Computed values

Compound, Symmetry, Case, Functional, Remark, Result, measured
CdHgZnTe₃, "P3m1, no. 156", -, DFT-HSE06, -, calculated minimum vertical band gap 0.503 eV, -
CaCo₂CO, "Fmmm, no. 69", 2 GPa, DFT-PBE, -, average volume per atom 14.1 Å³ per atom, -
RuNi, "P3̄m1, no. 164", -, DFT-PBEsol, -, ΔHf 0.10 eV per atom, -
W₃MoS₄Se₄, "Pm, no. 6", [010] axis strained uniaxially by +0.75%, PBE+D3(BJ), -, average volume per atom 18.7 Å³ per atom, -
InAl₂, "I4/mmm, no. 139", -, DFT-PBEsol, without LO-TO splitting, highest Γ-point phonon frequency 266 cm⁻¹, -
ZrSi₂N₄, "R3m, no. 160", "+3.6% (0001) biaxial strain, out-of-plane dimension fixed", DFT-PBEsol, -, static dielectric constant 39.0, -
Al₃As₂Sb, "Imm2, no. 44", -, DFT-PBE, doubtful, mean high-frequency relative permittivity 10.62; zero-frequency electronic refractive index (directional average) 3.258, -
Ti2PtPdSi4, Pm, -1.2% biaxial strain in the (100) plane, MACE-MPA-0 (machine-learned potential), doubtful: it relaxed to a cell whose proportions differ from the given one's by over 8%, E_strained − E_unstrained 1.268 meV/atom; ⟨σ∥⟩ (tension positive) -1.085 GPa, -
Ga₄Cl₇, "R3̄m, no. 166", 4 GPa, DFT-PBEsol, -, CBM effective mass 0.48 m_0, -
wurtzite ZnS, "P6₃mc, no. 186", [112̄0] axis strained uniaxially by -2.4%, DFT-PBE, -, CBM effective mass 0.18 m_0, unstrained ZnS (P63mc): electron mass 0.28 m_e (experimental value quoted from Madelung's 1992 compilation)
ordered GaSe₀.₂₅S₀.₇₅, -, "2D sheet, uniaxial ΔL/L0 = -0.8% along the in-plane direction orthogonal to a shortest lattice vector", HSE06@PBE, -, calculated energy band gap 3.19 eV, -
ordered Mg₀.₇₅Zn₀.₂₅O, "R3̄m, no. 166", -, WC, -, shear modulus (VRH average) 111.5 GPa; Young's modulus (Voigt–Reuss–Hill average) 271.6 GPa; stiffness matrix element C11 314.8 GPa; stiffness matrix element C12 79.92 GPa; stiffness matrix element C13 79.40 GPa, -